the study of a defect (r²SCAN+rVV10, against HSE06's band edges) gives interstitial F in beta-SnS in Cmcm a defect's formation energy in mid-gap, under the growth that favours it of 1.14 eV and an interstitial's formation energy in mid-gap, from its element of -2.33 eV.

r²SCAN+rVV10 predicts that 27R-SiC has a calculated band gap of 2.36 eV. When SiC (2H, P63mc) is measured, the band gap is 3.2 eV.

DFT (r2SCAN) predicts that ZnBe2S3 in Fdd2 has a net magnetic moment of 0.00 μB/atom.

hybrid DFT (HSE06) gives LaNb3O9 in Cmcm a calculated least direct gap of 4.01 eV.

r²SCAN+rVV10 predicts that In2V2O7 in C2/m has a formation energy of -2.30 eV/atom.

DFT (r2SCAN) gives TaMo5 in C2/m a shear modulus of 119 GPa and a Young's modulus of 310 GPa.

DFT (r2SCAN) gives Ga8O5(BO4)(BO3)3 in Cm a net magnetic moment of 0.00 μB/atom.

DFT (r2SCAN) gives ErFeIr in Imma a bulk modulus of 158 GPa.

DFT (r2SCAN) predicts that the hexagonal Ti5Si3 (11-22) surface has a work function of 3.91 eV. In the lab, Ti5Si3 (P63/mcm) shows a work function of 3.71 eV.

HSE06+D3 predicts that CuTaS3 in Pnma has a calculated least direct gap of 1.16 eV, a calculated band gap with spin-orbit coupling of 1.13 eV, a density of 6.05 g/cm³ and an energy above competing phases of 18 meV/atom. Experiment gives it an optical gap of 1.0 eV (roughly, at an unstated temperature, by diffuse reflectance, on a powder).

r²SCAN+D4 predicts that ZrGeTe in P4/nmm has a density of 6.94 g/cm³ and a states at Fermi level of 0.199 per eV per atom. Experimentally, it has a density of 7.51 g/cm³ (tetragonal, directly measured, not X-ray).

r²SCAN+rVV10 predicts that ZrSBr in Pmmn has a net magnetic moment of 0.00 μB/atom.

hybrid DFT (HSE06) gives BaAg2SnS4 in I222 a calculated least direct gap of 1.88 eV and a calculated band gap with spin-orbit coupling of 1.32 eV. Experiment gives it a band gap of 1.88 eV (orthorhombic, single crystal).

hybrid DFT (HSE06) gives TlGe3SbTe5 in R3m a calculated least direct gap of 0.89 eV, a calculated band gap with spin-orbit coupling of 0.36 eV, a density of 6.57 g/cm³ and an energy above competing phases of 29 meV/atom.

r²SCAN+rVV10 predicts that MgHg4Te5 in Cmc21 has a bulk modulus of 42 GPa.

r²SCAN+rVV10 predicts that the (112) surface of Hf4AlP in I422 has a work function of 3.77 eV.

hybrid DFT (HSE06) predicts that SrRu2B2 in I4/mmm has a calculated band gap of 0.00 eV.

DFT (r2SCAN) predicts that Zr2Al3C4 in P63/mmc has a formation energy of -0.61 eV/atom.

DFT (r2SCAN) gives ThPd2Si2 in I4/mmm a mean energy of a set of vacancies of 1.80 eV.

DFT (r2SCAN) gives MgRh3 in Pm-3m a formation energy of -0.20 eV/atom.

DFT (r2SCAN) gives ScNi3As2 in C2/m a formation energy of -0.69 eV/atom.

DFT (r2SCAN) predicts that Na3AlTe3 in P21/c has a density of 3.64 g/cm³, an energy above competing phases of -19 meV/atom and a cohesive energy of 2.93 eV/atom.

DFT (r2SCAN) predicts that Al35GeAs36 in P-3m1 has a shear modulus of 43 GPa and a Young's modulus of 111 GPa.

r²SCAN+D4 predicts that TaNbW2S8 in Pmm2 has a volume of 19.0 Å³/atom.

DFT (r2SCAN) gives SrAu11In in C2/m a volume of 19.7 Å³/atom.

DFT (r2SCAN) gives the Zr3Ga3Al (312) surface in C2/m a surface energy of 1.76 J/m2.

hybrid DFT (HSE06) gives NbBO4 in I41/amd a calculated least direct gap of 4.33 eV, a density of 5.29 g/cm³ and an energy above competing phases of -27 meV/atom. In the lab, it shows a density of 5.27 g/cm³ (zircon type, X-ray density).

r²SCAN+rVV10 gives KAg2TaSe4 in Ama2 a volume of 29.1 Å³/atom.

HSEsol predicts that Cu2MgSiSe4 in Pmn21 has a net magnetic moment of 0.00 μB/atom.

r²SCAN+rVV10 predicts that the MgB4 (001) surface in Pnma has a surface energy of 2.66 J/m2.

hybrid DFT (HSE06) gives wolframite-type InVO4 a calculated band gap of 3.13 eV.

DFT (r2SCAN) gives Ta4W2Mo3 in I4/mmm a bulk modulus of 253 GPa.